Simulation summary

r2SCAN+rVV10 gives AgMnP2S6 in C2 an energy above hull of 9 meV/atom, a cohesive energy of 3.66 eV/atom and a density of 3.36 g/cm³.

DFT-r2SCAN predicts that Ca2IrB10 in Pbam has an energy of formation of -0.48 eV per atom.

DFT-r2SCAN gives La4ScMg in P4/mmm (remark: metallic, and in good metals electrons carry most of the heat) a bulk over shear modulus of 1.49, a longitudinal sound speed of 3.19 km/s, a transverse sound speed of 1.90 km/s, a mean sound speed of 2.10 km/s, a Debye temperature of 194 K and a minimum lattice thermal conductivity of 0.37 W/(m K).

r2SCAN+U shifted to the HSE06 gap gives Cs2CoF6 in Fm-3m a refractive index at long wavelengths of 1.57, an electronic permittivity of 2.47, a refractive index at 589 nm of 1.60, a Abbe number of 31, an onset of direct absorption at 1 per μm of 4.54 eV and a calculated onset above band gap of 0.72 eV.

DFT-HSE06 gives C16H22N2 in P-1 a calculated band gap of 4.15 eV.

r2SCAN+rVV10 gives C9H10O4 in P1 an energy above hull of 188 meV/atom, a cohesive energy of 4.92 eV/atom and a density of 1.54 g/cm³.

DFT-r2SCAN gives WCo3 in I4/mmm a volume of 11.5 Å³ per atom. When WCo3 (P63/mmc) is measured, the volume is 11.69 Å³/atom (diffraction).

DFT-r2SCAN gives omega-Fe a width of hyperbolic range of 0.00 eV and a mean interband ε2 from 800 to 2500 nm of 21.